Calculated properties

According to DFT (r2SCAN), Li2Fe(SO4)2 [P21/c] (remark: the magnetic order is undecided) has a maximum on-site magnetic moment of 3.46 μB, a Js of 0.00 T and an energy change from FM to the most stable non-FM ordering of -5 meV per magnetic atom. In the lab, it shows an ordered moment of 3.23 μB (for Fe, 1.85 K, neutron powder diffraction). At the DFT (r2SCAN) level, Li₂CoS₂ [#24] shows a magnetic moment per atom of 0.0 μ_B/atom. According to r2SCAN+U, KNiCoF₆ [#10] has a formation energy per atom of -2.4 eV per atom. According to DFT (PBE), AlHfTaO6 [Fdd2] has a density of 7.07 g cm⁻³, a signed distance to the hull of all other phases (positive above) of 40 meV/atom and a crystal binding energy relative to isolated atoms of 7.14 eV per atom. According to DFT (LDA), GdMgTl2 [Fm-3m] has a density of 10.21 g cm⁻³ and an electronic density of states at the Fermi level N(EF) of 0.61 per eV per atom. At the r2SCAN+U+rVV10 level, Mn₂Ge₃O₈ [#194] shows a magnetic moment per atom of 0.0 μ_B/atom. At the hybrid DFT (HSE06) level, TiO2 [Fd-3m] shows a magnetic moment per atom of 0.0 μ_B/atom. According to hybrid DFT (HSE06), HgSb2O6 [P-31m] has a theoretical smallest direct band-gap energy Eg,dir of 2.99 eV, a density of 7.50 g cm⁻³ and a signed distance to the hull of all other phases (positive above) of -34 meV/atom.